With r2SCAN+D3(BJ), we obtain for MoSSe (No. 8) (under biaxial strain of +1.5% in the (100) plane) a lattice constant a of 12.71 Å, a b of 3.286 Å, a c lattice constant of 5.676 Å, a density ρ of 5.848 g/cc, an average distance from each atom to its closest neighbor of 2.449 Å and a minimum first-shell distance around Se of 2.536 Å. With r²SCAN, we obtain for coesite (SiO₂) (No. 15) (under biaxial strain of -1.2% in the (100) plane) a lattice constant a of 7.169 Å, a b of 12.25 Å, a c lattice constant of 7.049 Å, a density ρ of 2.955 g/cc, an average distance from each atom to its closest neighbor of 1.606 Å and a minimum first-shell distance around Si of 1.591 Å. As measured, SiO2 (C2/c) has a = 7.146, b = 12.392, c = 7.178 Å (single crystal, single-crystal X-ray diffraction, on the paper's own axes). As measured, unstrained SiO2 (α tridymite, C2/c) has a density of 2270 kg/m³. With r²SCAN, we obtain for Mg2SeTe (R3m) a lattice constant a of 4.379 Å, a c lattice constant of 21.52 Å, a density ρ of 3.556 g/cc, an average distance from each atom to its closest neighbor of 2.631 Å and a min. NN distance for Mg of 2.572 Å. With r²SCAN, we obtain for Mg2CdZn2S5 (R3m) a lattice constant a of 3.952 Å, a c lattice constant of 48.62 Å, a density ρ of 3.425 g/cc and an average distance from each atom to its closest neighbor of 2.395 Å. Calculations on PbCd₂S₃ (No. 44) (uniaxial [001] strain of +3%) with r²SCAN yield a lattice constant a of 4.187 Å, a b of 13.06 Å, a c lattice constant of 6.252 Å, a density ρ of 5.131 g/cc, an average distance from each atom to its closest neighbor of 2.591 Å and a minimum first-shell distance around S of 2.541 Å. Calculations on InGaAl₂N₄ (No. 121) (under biaxial strain of -2.4% in the (001) plane) with r²SCAN yield a lattice constant a of 4.455 Å, a c lattice constant of 9.309 Å, a density ρ of 5.293 g/cc, an average distance from each atom to its closest neighbor of 1.928 Å, a minimum first-shell distance around Al of 1.894 Å and a maximum first-shell Al–neighbour separation r_max of 1.894 Å. With HSE06, we obtain for Cd₃ZnTe₃S (No. 25) (uniaxial [001] strain of -2%) a lattice constant a of 4.444 Å, a b of 9.065 Å, a c lattice constant of 6.111 Å, a density ρ of 5.514 g/cc, an average distance from each atom to its closest neighbor of 2.629 Å and a minimum first-shell distance around S of 2.504 Å. With r²SCAN, we obtain for Ir₂Ni (No. 164) (uniaxial [112̄0] strain of -2%) a lattice constant a of 2.679 Å, a c lattice constant of 6.380 Å, a density ρ of 18.80 g/cc, an average distance from each atom to its closest neighbor of 2.577 Å, a minimum first-shell distance around Ni of 2.577 Å and a maximum first-shell Ni–neighbour separation r_max of 2.679 Å. With r²SCAN, we obtain for CdHg₃ZnSe₅ (No. 44) (P = 4 GPa) a lattice constant a of 4.179 Å, a b of 4.179 Å, a c lattice constant of 29.98 Å, a density ρ of 7.450 g/cc, an average distance from each atom to its closest neighbor of 2.553 Å and a minimum first-shell distance around Cd of 2.591 Å. Calculations on W3Mo (Pmm2) with r²SCAN yield a lattice constant a of 5.053 Å, a b of 5.053 Å, a c lattice constant of 5.034 Å, a density ρ of 16.73 g/cc and an average distance from each atom to its closest neighbor of 2.596 Å. With HSE06+D3, we obtain for AlCl₃ (No. 148) (P = 6 GPa) a lattice constant a of 5.715 Å, a c lattice constant of 16.09 Å, a density ρ of 2.918 g/cc, an average distance from each atom to its closest neighbor of 2.278 Å, a minimum first-shell distance around Cl of 2.278 Å and a maximum first-shell Cl–neighbour separation r_max of 2.280 Å. As measured, AlCl3 (hexagonal) at ambient pressure has a density of 2.44 g/cm³ (298 K, fused solid). With r²SCAN, we obtain for Ta₂V₂GeSi (No. 99) a lattice constant a of 3.559 Å, a c lattice constant of 7.025 Å, a density ρ of 10.53 g/cc and an average distance from each atom to its closest neighbor of 2.555 Å.